Computed values

compound & symmetry & method & formation energy from the elements [eV per atom] & expt. \\
\hline
monticellite (CaMgSiO$_4$) & Pnma, no. 62 & DFT-r2SCAN & -3.2 & formation enthalpy = -2251.3 kJ/mol (monticellite, 298 K) \\
Th$_3$N$_4$ (thorium nitride) & R$\bar{3}$m, no. 166 & PBE0 & -1.7 & formation enthalpy = -309.6 kcal/mol (298 K, reaction bomb calorimetry) \\
BaTi$_4$O$_9$ (barium titanium oxide) & Pmmn, no. 59 & DFT (LDA) & -3.4 & - \\
NbCo3 & P63mc & BLYP & -0.1 & NbCo3 (phase not stated): formation enthalpy = -0.153 eV/atom (298 K) \\
Ag$_2$WO$_4$ (silver tungsten oxide) & Pnn2, no. 34 & BEEF-vdW & -1.3 & Ag2WO4 (phase not stated): formation enthalpy = -221.2 kcal/mol (298 K) \\
full-Heusler Ru$_2$MnSi & - & HSEsol & -0.7 & - \\
Cu2Sb & P4/nmm & HSE06+D3 & -0.1 & formation enthalpy = -2.75 kcal/mol \\
1T-VSe2 & P-3m1 & DFT (LDA) & -0.7 & - \\
Rb2CO3 & P21/c & BEEF-vdW, with its ensemble's spread & -1.8 & formation enthalpy = -1136 kJ/mol (298 K) \\
TlBiTe$_2$ (thallium bismuth telluride) & R$\bar{3}$m, no. 166 & r2SCAN, corrected for spin-orbit coupling & -0.3 & - \\
calcite-type GaBO3 & R-3c & vdW-DF3-opt2 & -2.3 & - \\
Fe2(SeO3)3 & P63/m & HSEsol & -1.2 & Fe2(SeO3)3 (phase not stated): formation enthalpy = -1706.2 kJ/mol (298 K) \\
cotunnite-type SrH$_2$ & Pnma, no. 62 & r2SCAN+D3 & -0.7 & formation enthalpy = -42.3 kcal/mol (distorted PbCl2 type) \\
Ti$_2$InC MAX phase & - & RPBE & -0.6 & - \\
B2 ScRu & Pm$\bar{3}$m, no. 221 & PBE0 & -0.7 & formation enthalpy = -89 kJ/mol (powder, direct synthesis calorimetry) \\
luberoite (Pt$_5$Se$_4$) & - & MACE-MPA-0 (a learned potential that was trained on PBE), at its own relaxed structure and not DFT's & -0.3 & formation enthalpy = -242.7 kJ/mol, or -0.2795 eV/atom (monoclinic, 298 K) \\
V$_2$CAs MAX phase & - & SCAN & -0.6 & - \\
Co2MnGe & Fm-3m & BEEF-vdW & -0.2 & formation enthalpy = -127 kJ/mol, or -0.328 eV per atom (give or take 0.031, at 298 K, by direct synthesis calorimetry) \\
C15 CaAl2 & Fd-3m & DFT-PBEsol & -0.3 & formation enthalpy = -100 kJ/mol \\
CsAg5Te3 & P42/mnm & vdW-DF2 & -0.3 & - \\
tetragonal LaOCl & P4/nmm, no. 129 & DFT (LDA) & -3.5 & formation enthalpy = -1018.8 kJ/mol, or -3.5197 eV/atom (tetragonal, 298 K) \\
NdIr2 & Fd-3m & r2SCAN, corrected for spin-orbit coupling & -0.8 & formation enthalpy = -202.8 kJ/mol (powder, direct synthesis calorimetry) \\
Mg$_{10}$Si$_3$O$_{14}$(OH)$_4$ & Pnn2, no. 34 & vdW-DF-cx & -2.6 & Mg10Si3O14(OH)4 (superhydrous B, Pnnm): formation enthalpy = -9328 kJ/mol, or -2.762 eV/atom (298 K, drop-solution calorimetry) \\
beta-MnS & - & DFT-r2SCAN & -1.1 & formation enthalpy = -47.6 kcal/mol (β, sphalerite, 298 K) \\